DFT results

According to r2SCAN+U, the (10-14) surface of AlCr(BO3)2 (R-3) has an ionization potential of 7.1 eV.

At the DFT-r2SCAN level, Ga₂GeS (110) (I4̄2d) shows an ionization potential of 5.1 eV.

At the DFT-r2SCAN level, the (100) surface of CaTa3ON5 (Ama2) shows an ionization potential of 4.8 eV.

According to DFT-r2SCAN, alpha-PbO2-type GeO₂ (021) (Pbcn) has an ionization potential of 8.4 eV.

According to DFT-r2SCAN, the (001) surface of TiO2(B) (C2/m) has an ionization potential of 7.2 eV. Experiment gives TiO2 (P42/mnm) an ionisation energy of 7.57 eV (single crystal, (001) face, UPS work function plus XPS valence-band edge).

At the DFT-r2SCAN level, Cs₅SiBiAs₂ (001) (Pnma) shows an ionization potential of 1.8 eV.

According to r2SCAN+rVV10, Ga₄(O₂)F₁₀ (110) (C2/m) has an ionization potential of 9.0 eV.

At the r2SCAN+rVV10 level, YBiZrO₅ (112̄0) (R3m) shows an ionization potential of 5.3 eV.